With GGA-PBEsol, we obtain for Sr₂PdSe (space group R-3m) a lowest zone-center optical phonon frequency (negative if imaginary) of 84.18 cm^-1. Calculations on NiAgIn4 (space group P4/mmm) (at 3 GPa) with r2SCAN-L yield a calculated band-gap energy of 0.00 eV. With SevenNet-0 (machine-learned potential), we obtain for CdNbIr₂ (space group P4/mmm) a formation energy per atom of -0.35 eV/atom. Calculations on In₄BP₄Bi (space group Imm2) with GGA-PBEsol yield a density of electronic states g(E) within roughly 0.2 eV on either side of the Fermi level of 0.115 states/eV per atom. With LDA, we obtain for AlN (space group F-43m) (+2.4% shear strain between [001] and [110]) (remark: without LO-TO splitting) a highest optical phonon frequency at Γ of 673 cm^-1. As measured, AlN (F-43m) has a highest zone-centre phonon of 646 cm⁻¹ (film, infrared spectroscopic ellipsometry). With r²SCAN, we obtain for wolframite-type ZnWO₄ (+2.4% uniaxial strain along [001], other dimensions held) a lowest zone-center optical phonon frequency (negative if imaginary) of 79.36 cm^-1, an average high-frequency dielectric constant of 4.883 and a zero-frequency electronic refractive index (directional average) of 2.210. As measured, unstrained ZnWO4 (P2/c) has a refractive index of 2.2. With GGA-PBEsol, we obtain for Rh₆ZnAgGa₄ (space group I4/mmm) a volume of 13.7 A^3/atom. Calculations on VSn₂Se₄Te₂ (space group C2/m) with r2SCAN+rVV10 (remark: not the ground state; without LO-TO splitting) yield a highest optical phonon frequency at Γ of 225 cm^-1. Calculations on KTiO₃ (space group C2/m) with r²SCAN yield a calculated band-gap energy of 2.17 eV. With r2SCAN+rVV10, we obtain for Y₂Pt₃RhAl₂ (space group P3m1) a calculated band-gap energy of 0.00 eV. Calculations on Hf₂ZrVN₄ (space group P-6m2) (on the lattice of Hf2ZrTiN4) with r²SCAN yield a ⟨dNN⟩ of 2.224 Å and a mean bond length between the V site and its 6 nearest neighbours of 2.175 Å. With optB86b-vdW, we obtain for Mn₂FeAl₃ (space group P4/mmm) (+6.75% shear strain between [001] and [110]) a magnetic moment of 0.68 μB per atom. Calculations on PtRh2Al4 (space group Cmmm) with r²SCAN yield a density of electronic states g(E) within roughly 0.2 eV on either side of the Fermi level of 0.308 states/eV per atom. Calculations on Ba2BiSbO6 (space group R-3) with MACE-MPA-0 (machine-learned potential) (remark: doubtful: the cell and its end members may not have kept one structure) yield a ΔE_mix vs. R-3 BaBiO₃ and R-3 BaSbO₃ of -122.4 meV per atom. With vdW-DF2, we obtain for Ba₂SrAs₂ (space group P-3m1) (remark: without LO-TO splitting) a highest optical phonon frequency at Γ of 134 cm^-1. With optB86b-vdW, we obtain for CdY2Ag (space group P4/mmm) a density of electronic states g(E) within roughly 0.2 eV on either side of the Fermi level of 1.009 states/eV per atom and an average vF of 2.750 10⁵ m/s. Calculations on CoSb2-type IrN₂ (+1.5% uniaxial strain along [100], other dimensions held) with HSE yield a calculated minimum vertical band gap of 1.810 eV, an energy difference ΔE with respect to the unstrained lattice of 5.296 meV per atom and an axial stress under uniaxial loading (tensile positive) of 12.38 GPa. With GGA-PBEsol, we obtain for TiMo₂Si₂C₅ (space group R3m) (+1% biaxial strain in the (0001) plane) a volume of 11.8 A^3/atom. Calculations on LaPtGe₂Si (space group I4mm) with OFR2 yield a density of electronic states g(E) within roughly 0.2 eV on either side of the Fermi level of 0.268 states/eV per atom. With GGA-PBEsol, we obtain for K₂Ca₂BiAs (space group P4mm) a calculated band-gap energy of 1.03 eV. Calculations on Mn₂RuSi (space group Pmmm) with GGA-PBEsol (remark: doubtful; without LO-TO splitting) yield a highest optical phonon frequency at Γ of 369 cm^-1. Calculations on GaBAs2 (space group P-4m2) (at 3 GPa) with GGA-PBEsol (remark: doubtful: two programs disagree under PBEsol) yield a lattice thermal conductivity parallel to c (300 K) of 48.73 W/m-K. Calculations on Au₃Zn₂ (space group Immm) (on the lattice of Au3Cu2) with rev-vdW-DF2 yield a calculated band-gap energy of 0.00 eV. With r2SCAN0, we obtain for Cd4Zn3S6Se (space group R3m) (at 1 GPa) a calculated band-gap energy of 2.74 eV. With r²SCAN, we obtain for HfZr₂Nb₆Mo₃ (space group Cmmm) a calculated band-gap energy of 0.00 eV. With HISS+SOC, we obtain for full-Heusler Ba₂AuSb a volume of 35.3 A^3/atom. Calculations on Ti3AlCN (space group P-3m1) with GGA-PBEsol yield a c33 of 316.6 GPa, a c44 of 138.4 GPa, a Voigt-Reuss-Hill Poisson ratio ν_VRH of 0.195, a vL (polycrystal) of 8.896 km s⁻¹, a shear sound speed (polycrystalline) of 5.478 km s⁻¹ and a Debye characteristic temperature from elastic data of 784.5 K. In experiments on Ti3AlCN (312 MAX phase, P63/mmc), the Poisson's ratio is 0.21 and the transverse speed of sound is 5514 m/s. In experiments on Ti3AlCN (alloy, P63/mmc), the longitudinal speed of sound is 9.092 km/s (99% dense, resonant ultrasound spectroscopy) and the Debye temperature is 685 K (calorimetric, low-temperature specific heat). With PET-OMat-S (machine-learned potential), we obtain for ordered In₀.₂₅Ga₀.₇₅Sb₀.₅As₀.₅ (space group P3m1) a c44 of 24.01 GPa, a Voigt-Reuss-Hill Poisson ratio ν_VRH of 0.254, a Vickers hardness predicted by an empirical model of 4.243 GPa, a vL (polycrystal) of 4.031 km s⁻¹, a shear sound speed (polycrystalline) of 2.315 km s⁻¹ and a Debye characteristic temperature from elastic data of 250.9 K. With r²SCAN, we obtain for rock salt ScSe (space group Fm-3m) a cell length a of 5.460 Å, a crystal density of 5.057 g/cc, a ⟨dNN⟩ of 2.730 Å, a shortest bond length from Se to its first coordination sphere of 2.730 Å and a maximum first-shell bond length around selenium of 2.730 Å. Experiment gives it a = 5.398 Å (NaCl type, 298 K). With TM, we obtain for Sc₂S (space group P-3m1) (+3.6% uniaxial strain along [1-100], other dimensions held) a density of electronic states g(E) within roughly 0.2 eV on either side of the Fermi level of 1.061 states/eV per atom and an average vF of 2.226 10⁵ m/s. With HSE, we obtain for ordered Cs₀.₂₅K₀.₇₅Cl (space group Cmmm) a maximum first-shell bond length around chlorine of 3.392 Å. With GGA-PBEsol, we obtain for Li₃As (space group Fm-3m) a formation energy per atom of -0.70 eV/atom. As measured, Li3As (P63/mmc) has a formation enthalpy of -340 kJ/mol.